{"compound": "Zr3Pd5", "space_group": "P4/mmm", "system": "+2.25% uniaxial strain along [110]", "method": "r²SCAN-L", "density of states within about 0.2 eV of the Fermi level [states/eV per atom]": 0.548}
{"compound": "Fe3Ge", "space_group": "No. 223", "method": "r²SCAN+SOC", "density of states within about 0.2 eV of the Fermi level [states/eV per atom]": 0.375, "largest spin moment on one atom [μB]": 2.750, "largest orbital moment on one atom, in size [μB]": 0.061, "measured": "Fe3Ge (Pm-3m): ordered moment 2.2 μB (for Fe, by magnetisation measurements)"}